Simulation summary

HSE06 run on LaY2Sc3O9 in P1, Hf-for-Y substitution (site 1 of 2), 1/4 substitution finished: calculated widest gap near the Fermi level = 4.414 eV, calculated gap between filled and empty levels = 0.000 eV
GW (G0W0@r²SCAN) run on CdSn3Zn2O6 in Pm finished: calculated widest gap near the Fermi level = 0.888 eV, calculated gap between filled and empty levels = 0.888 eV
HSE06 run on InGa3Al4As8 in Cm, Se-for-As substitution (site 5 of 8), 1/24 substitution (remark: doubtful) finished: calculated widest gap near the Fermi level = 1.204 eV
HISS run on AcAlS3 in C2/m, As-for-S substitution (next to 2 Al), 1/18 substitution (remark: doubtful) finished: calculated widest gap near the Fermi level = 1.647 eV
PBEsol run on Ge3N4 in I4_1/amd, Nb-for-Ge substitution (4-fold site), 1/12 substitution finished: calculated widest gap near the Fermi level = 1.828 eV, calculated gap between filled and empty levels = 0.000 eV
HSE06 run on Sc3AuO6 in P-1 finished: calculated widest gap near the Fermi level = 3.573 eV, calculated gap between filled and empty levels = 3.573 eV
LDA run on SrBi2O4 in C2/m, Br-for-O substitution (site 3 of 4), 1/16 substitution finished: calculated widest gap near the Fermi level = 2.184 eV, calculated gap between filled and empty levels = 0.000 eV
HSE06 run on CaMg2PAs in P3m1 finished: calculated widest gap near the Fermi level = 2.028 eV, calculated gap between filled and empty levels = 2.028 eV
TASK run on scheelite-type YVO4 in I41/a finished: calculated widest gap near the Fermi level = 3.522 eV, calculated gap between filled and empty levels = 3.522 eV [lab value: YVO4 (I41/amd): band gap 3.78 eV (optical absorption)]
HSE06 run on SrTeO4 in C2/c, neutral O vacancy defect (next to 1 Te), supercell of 24 atoms (remark: doubtful: two programs disagree under PBEsol) finished: calculated widest gap near the Fermi level = 3.634 eV
GW (G0W0@HSE06) run on NiCr2TiO6 in R3, Bi-for-Ti substitution, 1/4 substitution (remark: doubtful) finished: calculated widest gap near the Fermi level = 2.293 eV
HSE06 run on anti-ReO3 Cu3N, Mn-for-Cu substitution, 1/24 substitution (remark: doubtful: the moment doesn't fit the electron count, so bands are partly filled on this k-mesh) finished: calculated widest gap near the Fermi level = 0.368 eV, calculated gap between filled and empty levels = 0.000 eV, net spin moment of the cell = 4.5 μB, largest spin moment on one atom = 3.803 μB [lab value: undoped Cu3N (anti-ReO3, Pm-3m): optical gap 1.92 eV (UV-vis absorption)]
HSE06 run on YScAl2N4 in P2/m, Ti substituting for Sc, 1 in 4 finished: calculated widest gap near the Fermi level = 1.318 eV, calculated gap between filled and empty levels = 0.000 eV
DD-r²SCANH+SOC run on CsCuS4 in P2_12_12_1, Ag-for-Cu substitution, Ag doping level: 25% finished: calculated widest gap near the Fermi level = 3.525 eV, calculated gap between filled and empty levels = 3.525 eV
revPBE0 run on tilasite (CaMgAsO4F) finished: calculated widest gap near the Fermi level = 7.197 eV, calculated gap between filled and empty levels = 7.197 eV
HSE06 run on Fr2ZnF4 in I4/mmm finished: calculated widest gap near the Fermi level = 6.391 eV, calculated gap between filled and empty levels = 6.391 eV
CAM-B3LYP run on LiTiP2O7 in P2_1 (remark: doubtful) finished: calculated widest gap near the Fermi level = 6.840 eV
PBEsol run on CdI2-type NiO2 finished: calculated widest gap near the Fermi level = 0.821 eV, calculated gap between filled and empty levels = 0.821 eV
HSE06 run on Pt2AgSe4 in P2/m, neutral Pt-on-Ag antisite, supercell of 28 atoms finished: calculated widest gap near the Fermi level = 0.310 eV, calculated gap between filled and empty levels = 0.000 eV
r²SCANh run on EuMg2H6 in P4/mmm finished: calculated widest gap near the Fermi level = 1.002 eV, calculated gap between filled and empty levels = 1.002 eV, largest spin moment on one atom = 6.829 μB
HSEsol run on Ge2O3, neutral Ge vacancy defect (3-fold site) in a sheet, supercell of 30 atoms finished: calculated widest gap near the Fermi level = 4.844 eV, calculated gap between filled and empty levels = 4.844 eV
HSE06 run on Ge in P-3m1, V substituting for Ge, 1 in 36 (remark: doubtful: the moment doesn't fit the electron count, so bands are partly filled on this k-mesh) finished: calculated widest gap near the Fermi level = 0.464 eV, calculated gap between filled and empty levels = 0.000 eV, net spin moment of the cell = 2.5 μB, largest spin moment on one atom = 2.185 μB
HSE06 run on SrPb2SnTe4 in P4/mmm, neutral Sr vacancy, 32-atom cell finished: calculated widest gap near the Fermi level = 0.820 eV, calculated gap between filled and empty levels = 0.000 eV
DD-RSH-CAM run on LiH2SeI in Pmma, neutral H self-interstitial, supercell of 40 atoms (remark: doubtful) finished: calculated widest gap near the Fermi level = 3.073 eV
HSE06 run on Ba2BiI in R-3m, Ca substituting for Ba, 1 in 14 finished: calculated widest gap near the Fermi level = 1.345 eV, calculated gap between filled and empty levels = 1.345 eV
evGW0@r²SCAN run on ZrTiFe2Ir2Al2 in P-4m2 finished: calculated widest gap near the Fermi level = 0.900 eV, calculated gap between filled and empty levels = 0.900 eV
HSE06 run on AlB2P2As in C2, N-for-P substitution (next to 2 Al and 2 B), 1/12 substitution finished: calculated widest gap near the Fermi level = 1.351 eV, calculated gap between filled and empty levels = 1.351 eV
rev-vdW-DF2 run on B2NP in Pmc2_1, S-for-P substitution, 1/16 substitution finished: calculated widest gap near the Fermi level = 1.090 eV, calculated gap between filled and empty levels = 0.000 eV
HSE06 run on beta-Ga2O3, P-for-Ga substitution (6-fold site), 1/16 substitution (remark: doubtful) finished: calculated widest gap near the Fermi level = 2.214 eV [lab value: undoped Ga2O3 (C2/m): band gap 4.9 eV (bulk)]
r2SCAN run on Cs5AgO2Te in P4/mmm, neutral Ag vacancy defect, supercell of 36 atoms finished: calculated widest gap near the Fermi level = 1.282 eV, calculated gap between filled and empty levels = 0.000 eV
HSEsol run on Al6P5As in C222, Ge-for-Al substitution (next to 4 P), Ge doping level: 4.17% finished: calculated widest gap near the Fermi level = 1.947 eV, calculated gap between filled and empty levels = 0.000 eV
HISS run on Na2SnF6 in P-31m finished: calculated widest gap near the Fermi level = 9.173 eV, calculated gap between filled and empty levels = 9.173 eV